A neutral Si vacancy (next to 8 Pd and 1 Pt) in PtPd5GeSi2 (P1) (27-atom cell) was studied in DFT (r2SCAN), where its avg. 1NN radial relaxation around the defect (+ outward, − inward) equals 0.050 Å and its largest displacement of a host atom equals 0.195 Å.

Within vdW-DF-cx, Sn2SiGeO8 (Immm) is found to have a computed electronic band gap of 1.24 eV.

Within DFT (r2SCAN), BeZn₂F₆ (C222) is found to have an enthalpy of formation of -2.76 eV atom⁻¹.

Within DFT-LDA, the (0001) Mn₃Pt surface (P6₃/mmc) (5.9 Å thick layer) (remark: doubtful) is found to have a computed electronic band gap of 0.00 eV. In the lab, bulk Mn3Pt (cubic L1_2, Pm-3m) shows a band gap of 0 eV (metallic, no gap).

Within PET-MAD-S 1.6 (machine-learned potential), the Hf_{Sc} defect in C14 ScOs₂ (1/12 substitution) is found to have a substitution energy E_sub of 0.01 eV.

W2MoGe2Si4 (C2/m) was studied in DFT (r2SCAN), where its enthalpy of formation equals -0.21 eV atom⁻¹.

Within HSE06@PBE, wurtzite AlAs (P63mc) is found to have a computed min. direct gap of 2.499 eV. In the lab, AlAs (zinc blende, F-43m) shows a smallest direct gap of 3.03 eV (300 K).

Within DFT (PBEsol), Ca₃Au (Pnma) is found to have an enthalpy of formation of -0.47 eV atom⁻¹.

Within DFT (PBEsol), the Asᵢ⁰ defect in Al₂PAs (R3m) (supercell size: 28 atoms) (remark: doubtful) is found to have a net μ_spin per cell of 0.371 μB and a largest atomic spin magnetic moment of 0.065 μB.

Within DFT (PBE), IrPtNiAl3 (P4mm) is found to have a density of states within about 0.4 eV of the Fermi energy of 0.336 states/eV per atom.

the (0001) hexagonal niobium disilicide surface (8.8 Å thick layer) was studied in DFT (PBE), where its E_surf equals 2.25 J m-2.

the (101̄0) anti-NiAs-type niobium(III) nitride surface (5.2 Å thick layer) was studied in DFT (PBEsol), where its work function Φ equals 3.03 eV. In the lab, NbN (phase not stated) shows a work function of 3.92 eV.

Within DFT (PBE), the (0001) Ag₃Cd surface (P6₃/mmc) (7.1 Å thick layer) is found to have a density of states within about 0.2 eV of the Fermi energy of 0.310 states/eV per atom.

Within DFT (PBE), the Al_{Sn} defect in SnSi₃Ge₄ (Amm2) (-2% biaxial strain in the (001) plane, 1/4 doping) is found to have a cell length a of 3.979 Å, a lattice constant b of 7.976 Å, a unit cell dimension c of 11.65 Å, a mean distance between the dopant and its 4 nearest neighbours of 2.449 Å and a ΔV_atom/V_atom of -0.517 %.

Within DFT (PBEsol), the P_{O} defect in periclase (magnesium monoxide) (1/16 substitution) is found to have a substitution energy E_sub of 9.48 eV.

Within DFT (PBEsol), the (001) CrB-type YbSi surface (3.8 Å thick layer) is found to have a mean nearest-neighbour distance of 2.655 Å, a film thickness (nucleus to nucleus) of 2.089 Å and a shortest interatomic distance d_min of 2.321 Å.

Within HSE06@PBE, zinc-blende cadmium monosulfide (F4̄3m) is found to have a computed electronic band gap of 1.92 eV. Experimentally, CdS (F-43m) has a band gap of 2.4 eV (sphalerite).

A 2D sheet of Zr₄TeS₃Se₄ was studied in PET-MAD-S 1.6 (machine-learned potential), where its enthalpy of formation equals -1.59 eV atom⁻¹.

WMoSi₄ (P4/mmm) was studied in DFT (PBEsol) (remark: doubtful: it includes the strain energy of another functional's geometry), where its enthalpy of formation equals -0.52 eV atom⁻¹.

Within HSE06+D3(BJ), In₂AlGaS₂Se₂ (Pm) is found to have a computed electronic band gap of 1.84 eV.

Within PET-OMAD-S+D3(BJ) (machine-learned potential), zinc-blende GaAs (F-43m) is found to have a cell volume per atom of 22.0 Å³ per atom. When it is measured, the volume is 22.59 Å³/atom (diffraction).

Within vdW-DF2, the (010) facet of MoP₂ (molybdenum diphosphide) (Cmc2₁) (5.6 Å thick layer) is found to have a computed electronic band gap of 0.00 eV. Experimentally, bulk MoP2 (orthorhombic Cmc21) has a band gap of 0 eV (metallic, no gap).

Ge substituting for Al (site 1 of 3) in Al2O3 (R-3) (25% Ge) was studied in PBE0, where its computed gap between the highest occupied and lowest unoccupied levels equals 1.326 eV, its net μ_spin per cell equals 0.997 μB and its largest atomic spin magnetic moment equals 0.371 μB.

Within DFT (PBE), Ta2Nb2P3N (C2) (remark: doubtful: it includes the strain energy of another functional's geometry) is found to have an enthalpy of formation of -0.87 eV atom⁻¹.